TiTaCoRuAl₄ (space group Pmm2, orthorhombic) was studied in PBEsol, where its calculated energy gap equals 0.00 eV.

the (001) ZnInGa surface (space group C2/m, monoclinic) (film 17.9 angstroms in thickness) was studied in HSE03+SOC, where its calculated energy gap equals 0.00 eV.

the (100) UNiSb₂ surface (space group P4/nmm, tetragonal) (film 8.6 angstroms in thickness) was studied in PBEsol+SOC, where its calculated energy gap equals 0.00 eV.

the (100) HfCoSi₃ surface (space group Cmmm, orthorhombic) (film 7.6 angstroms in thickness) was studied in HSE06, where its calculated energy gap equals 0.00 eV.

the (110) Ta₃MoN₄ surface (space group P2/m, monoclinic) (film 5.0 angstroms in thickness) was studied in HISS, where its calculated energy gap equals 0.00 eV.

Within HSE06, CeRuSi₃ (space group I4mm, tetragonal) is found to have a calculated energy gap of 0.00 eV. Experiment gives it a band gap of 0 eV (a metal, no gap).

Within MS0, CrSb₃S₈ (space group R3̄m, rhombohedral) is found to have a calculated energy gap of 0.00 eV.

Within HSEsol, WMoS₃Se (space group C2/m, monoclinic) is found to have a calculated energy gap of 1.30 eV.

The (100) surface of V2AgO6 (space group P-1) (6.9 Å film) was studied in r2SCAN, where its calculated energy gap equals 0.25 eV.

Within rev-vdW-DF2, MoOCl₄ (molybdenum oxide tetrachloride) (space group I4, tetragonal) is found to have a calculated energy gap of 1.25 eV.

Within EV93, AgInTeSe (space group Pc, monoclinic) is found to have a calculated energy gap of 0.71 eV.

The (110) surface of SrCaGa2 (space group Amm2) (9.1 Å film) was studied in PBEsol, where its calculated energy gap equals 0.00 eV.

The (110) surface of Y3Cu (space group P4/mmm) (4.9 Å film) was studied in HSE06, where its calculated energy gap equals 0.00 eV.

the (100) NaCd₂InS₄ surface (space group I4̄2m, tetragonal) (film 12.1 angstroms in thickness) was studied in r2SCAN, where its calculated energy gap equals 1.73 eV.

Within GW (G0W0 from HSE06), MgCdSTe (space group Pmc2₁, orthorhombic) is found to have a calculated energy gap of 2.84 eV.

the (110) Nb₅Se₄ surface (space group I4/m, tetragonal) (film 20.9 angstroms in thickness) was studied in BLYP, where its calculated energy gap equals 0.00 eV. Experiment gives bulk Nb5Se4 (I4/m) a band gap of 0 eV (a metal, no gap).